Calculated properties

## Sn7Ge2Si5 [R3m], substitutional arsenic impurity at the germanium site (next to 1 Si and 3 Sn), substitution level 1/6
rev-vdW-DF2 results
remark: doubtful: it includes the strain energy of another functional's geometry
ΔE_sub: 0.35 eV

## Ti2CrZn [P4/mmm], (110) surface, 8.7 Å film
r²SCAN+rVV10 results
electronic density of states near the Fermi level (within about 0.2 eV): 1.269 states/eV per atom

## beta-SrCN2 [R-3m], (10-10) surface, 3.4 Å film
HSE06 results
theoretical Eg^dir: 2.229 eV

## NaAsS2 [C2/c], (001) surface, t_film = 5.5 Å
vdW-DF2 results
theoretical electronic band gap: 1.38 eV
measured: bulk NaAsS2 (P21/c): band gap = 2.23 eV

## Ti2CGe [R-3m], neutral carbon vacancy, pure-element reservoirs, 28-atom supercell
rMS-RPBEl results
remark: doubtful: it includes the strain energy of another functional's geometry
E_form: 2.81 eV

## RuO2 [P42/mnm], (110) surface, 15.8 Å film
HSE06 results
electronic density of states near the Fermi level (within about 0.2 eV): 0.373 states/eV per atom

## IrPt3Sb8 [R-3], (0001) surface, t_film = 11.2 Å
HSE06 results
theoretical electronic band gap: 0.00 eV

## CdHg2SSe2 [Cmc21]
Stillinger-Weber (force field) results
remark: without LO-TO splitting
top zone-centre optical mode: 352 cm-1